Calculated properties

crystal	space group	system	method	result	experiment
Cs$_{3}$CoBr$_{5}$	#140	-	GGA-PBE	V/N 41.6 Å³ per atom	volume = 37.39 Å³/atom (diffraction)
RbOH·H$_{2}$O	#36	-	HSE	calculated smallest valence-to-conduction band separation at the same k-point 6.34 eV	-
PbBrF	#129	-	r2SCAN+rVV10	shear modulus 20 GPa; Young's modulus 53 GPa	-
Lu$_{2}$CrFeSi$_{4}$	#38	no spin	r²SCAN	V/N 16.0 Å³ per atom	-
Mn$_{2}$MoCl$_{7}$	#5	-	r2SCAN+rVV10	ρ 3.26 g/cm3; cohesive energy 3.70 eV atom⁻¹	-
Ba$_{2}$AuBi$_{2}$	#72	-	r²SCAN	formation energy per atom -0.88 eV atom⁻¹	-
Al$_{2}$SiO$_{5}$	#4	-	r2SCAN0	calculated smallest valence-to-conduction band separation at the same k-point 9.29 eV; ρ 3.73 g/cm3; energy above the convex hull of competing phases 8 meV/atom	Al2SiO5 (Pnma): band gap = 9.1 eV (single crystal, XPS valence edge plus core-level electron energy loss onset); Al2SiO5 (andalusite, Pnnm): density = 3.1 g/cm³
CsFeBr$_{4}$	#2	-	r2SCAN+rVV10	calculated band-gap energy 1.84 eV	-
Mn$_{8}$Co$_{3}$Ni$_{3}$Cu$_{2}$	#221	-	r²SCAN	largest atomic magnetic moment 3.61 μB; μ$_{0M}$ 2.15 T; Fermi-level spin polarization magnitude 15 %; FM stabilisation energy against the most favourable competing order 103 meV per magnetic atom	-
Sc$_{3}$Ni$_{4}$Si$_{4}$	#71	-	r²SCAN	bulk modulus B$_{0}$ 151 GPa	-
mu-Ta$_{6}$Co$_{7}$	-	-	r²SCAN	formation energy per atom -0.13 eV atom⁻¹	-
BC2N	Pmmn	-	r2SCANh	calculated band-gap energy 1.91 eV	BC2N (phase not stated): band gap = 2.0 eV
La$_{2}$InAs	#63	-	r²SCAN	net magnetic moment μ 0.00 μ_B/atom	-
KAuTe	#194	-	r²SCAN	ρ 6.42 g/cm3; energy above the convex hull of competing phases -49 meV/atom; cohesive energy 2.95 eV atom⁻¹	-
IrSbP	Pc	-	HSE	calculated smallest valence-to-conduction band separation at the same k-point 1.54 eV	-
ordered Ta$_{1.25}$Nb$_{1.75}$ReOs	#47	-	r²SCAN	V/N 16.4 Å³ per atom	-